Benchmark for sulvanite Cu3NbS4 (P-43m)

Lattice thermal conductivity at 300 K. Calculations give 4.57 W/(m K) with Boltzmann equation in PET-OMAD (on a structure that the potential relaxed and DFT didn't), by the Boltzmann equation in a learned potential, 3.9 W/(m K) with Boltzmann equation in the hybrid HSE06, by the Boltzmann equation in HSE06, 5.3 W/(m K) with Boltzmann equation in PBEsol, 6.606 W/(m K) with PET-OMat-S+D3(BJ) (machine-learned potential), 5.483 W/(m K) with DFT (PBEsol), 5.5 W/(m K) with Slack's formula on r2SCAN+rVV10's elastic constants, 4.3 W/(m K) with r2SCAN meta-GGA and 4.24 W/(m K) with Boltzmann equation in r2SCAN. Measurements give 2.71 W/(m K) (thermal conductivity, polycrystal, 323 K, laser flash).

Volume. Calculations give 20.33 Å³/atom with optB86b-vdW, 20.4 Å³/atom with MS2, 20.31 Å³/atom with vdW-DF3-opt2, 20.63 Å³/atom with r2SCAN meta-GGA, 19.95 Å³/atom with PET-OMAD-S (machine-learned potential), 20.04 Å³/atom with vdW-DF-cx, 21.5 Å³/atom with PBE0, 19.14 Å³/atom with DFT-LDA, 20.23 Å³/atom with r2SCAN+D4, 19.95 Å³/atom with DFT (PBEsol), 21.29 Å³/atom with DFT (PBE), 21.15 Å³/atom with TPSS, 21.55 Å³/atom with HSE06 hybrid DFT and 21.36 Å³/atom with MACE-MPA-0 (machine-learned potential). Measurements give 20.80 Å³/atom (294 K, diffraction).

Lattice constant a. Calculations give 5.561 Å with PBE0, 5.424 Å with DFT (PBEsol), 5.595 Å with LAK, 5.693 Å with BLYP, 5.484 Å with r2SCAN meta-GGA, 5.528 Å with r2SCAN0, 5.503 Å with r2SCAN-L, 5.441 Å with r2SCAN+rVV10, 5.349 Å with DFT-LDA, 5.565 Å with HSE06 hybrid DFT, 5.696 Å with vdW-DF2, 5.437 Å with OFR2, 5.45 Å with r2SCAN+D4 and 5.541 Å with DFT (PBE). Experiment gives 5.501 Å (powder XRD) and 5.5 Å (294 K, diffraction).

Highest zone-center phonon (calculated without LO-TO splitting). Calculations give 432.9 cm⁻¹ with DFT (PBEsol), 422.3 cm⁻¹ with PET-OMAD-S (machine-learned potential), 408.1 cm⁻¹ with MACE-MPA-0 (machine-learned potential), 432.9 cm⁻¹ with r2SCAN meta-GGA, 441.6 cm⁻¹ with DFT-LDA and 440.4 cm⁻¹ with AM05+U. Measurements give 440 cm⁻¹ (infrared reflectivity).